formula, space group, measured, functional, result
SnWO4, Pna21, -, r2SCAN, volumetric mass density 7.36 g/cc; crystal binding energy relative to isolated atoms 5.79 eV atom⁻¹
Cu2ZnSiSe3S, Cm, -, "strained cells' levels (r2SCAN, without spin-orbit coupling)", deformation potential constant for holes 1.7 eV
BaCa2RhO5(013) surface, "Immm, #71", -, r2SCAN, γ_surf 1.21 J m⁻²
Sr2Rh2Cu15, "R-3m, #166", -, r2SCAN, magnetic moment 0.00 μB/atom
Sr2LaTa3O11, Immm, -, r2SCAN, volumetric mass density 7.04 g/cc; ΔE vs. competing phases 24 meV atom⁻¹; crystal binding energy relative to isolated atoms 7.06 eV atom⁻¹
PdCd, P4/mmm, -, r2SCAN+rVV10, transport spin polarisation Pt (negative for minority spin) 0.00 %; rms group velocity of electrons at the Fermi energy 12.06 10⁵ m/s; lowest plasma frequency ωp along any direction 6.35 eV; ρλ product 11.7 10⁻¹⁶ Ω m²; ρ × λ (best axis) 8.4 10⁻¹⁶ Ω m²; ρλ along the worst axis 14.6 10⁻¹⁶ Ω m²
Sm2MgSe4, Fd-3m, -, r2SCAN, K0 54 GPa
NbCoB2, Pnma, -, r2SCAN, K0 277 GPa
CsCl-type silver(I) fluoride, -, AgF (Fm-3m): electronic permittivity 2.99, PBE0, electronic part of the relative permittivity (εel) 3.75; lowest zone-centre optical mode frequency 124 cm-1; frequency of the highest optical mode at the Γ point (LO–TO splitting included) 282 cm-1
AgAsSe, Pnma, -, r2SCAN+rVV10, atomic volume 25.1 Å³ per atom
CuAu-I-type GaSb0.5As0.5, -, -, "r2SCAN+rVV10, harmonic", 1D u_rms(Sb) at 298 K (r2SCAN+rVV10) 0.0924 angstrom
Mn3Co3Ga2, "R3m, #160", -, r2SCAN, ΔHf -0.25 eV atom⁻¹